{"compound": "Sr2Cu3InSn4", "space_group": "P-4m2, no. 115", "system": "Li atom occupying a Cu lattice site (5-fold site), on 1 of 12 sublattice sites", "method": "PET-OMAD-S (machine-learned potential)", "substitution energy [eV]": -0.3}
{"compound": "PbTiO3", "space_group": "C2/m", "method": "DFT (PBEsol)", "volume [Å³ per atom]": 14, "measured": "PbTiO3 (P4mm): volume 12.62 Å³/atom (298 K, diffraction)"}
{"compound": "antifluorite Mg2Ge", "space_group": "Fm-3m", "system": "(110) surface, 13.5 Å film", "method": "r2SCAN meta-GGA", "mean distance to the nearest neighbour [Å]": 2.723, "distance between the film's outermost nuclei [Å]": 11.31, "shortest distance between two atoms [Å]": 2.685}
{"compound": "Cs2LaBiSe4", "space_group": "P2/m, no. 10", "system": "Pb atom occupying a Bi lattice site, on 1 of 4 sublattice sites", "method": "r2SCAN meta-GGA", "lattice constant a [Å]": 7.642, "lattice constant b [Å]": 4.431, "lattice constant c [Å]": 8.769, "mean distance from the doped site to its 6 nearest neighbours [Å]": 3.041, "change in volume per atom [%]": 0.262}
{"compound": "MnNi2Zn", "space_group": "Fm-3m", "system": "(110) surface, 8.0 Å film", "method": "r2SCAN+rVV10", "density of states within about 0.2 eV of the Fermi level [states/eV per atom]": 0.559, "largest spin moment on one atom [μB]": 4.023}
{"compound": "OsHCl6", "space_group": "C2/m", "system": "Tc substituting for Os, 1 in 4", "method": "rVV10", "net spin moment of the cell [μB]": 0.999, "largest spin moment on one atom [μB]": 1.543}
{"compound": "CoNi2Au3Sn6(1 0 0) surface", "space_group": "C2/m, no. 12", "system": "12.7 Å thin film", "method": "r2SCAN+rVV10", "density of states within about 0.2 eV of the Fermi level [states/eV per atom]": 0.573}
{"compound": "MgCd2O3(1 0 0) surface", "space_group": "Cmc21, no. 36", "system": "15.8 Å thin film", "method": "DFT-LDA", "ionization energy [eV]": 6.2}
{"compound": "Fe2Co", "space_group": "P-3m1", "system": "(10-10) surface, 10.3 Å film", "method": "HSE06 hybrid DFT", "work function [eV]": 4.2}
{"compound": "La2RhAs2(11-20) surface", "space_group": "P63/mmc, no. 194", "system": "8.5 Å thin film", "method": "HSE12", "work function [eV]": 3.7}
{"compound": "CaPdZn2Ge", "space_group": "C2, no. 5", "system": "Au atom occupying a Zn lattice site (5-fold site), on 1 of 10 sublattice sites", "method": "SevenNet-l3i5 (machine-learned potential)", "substitution energy [eV]": -0.4}
{"compound": "MnFe6Ga", "space_group": "P-6m2, no. 187", "method": "HSE06 hybrid DFT", "remark": "doubtful", "volume [Å³ per atom]": 14}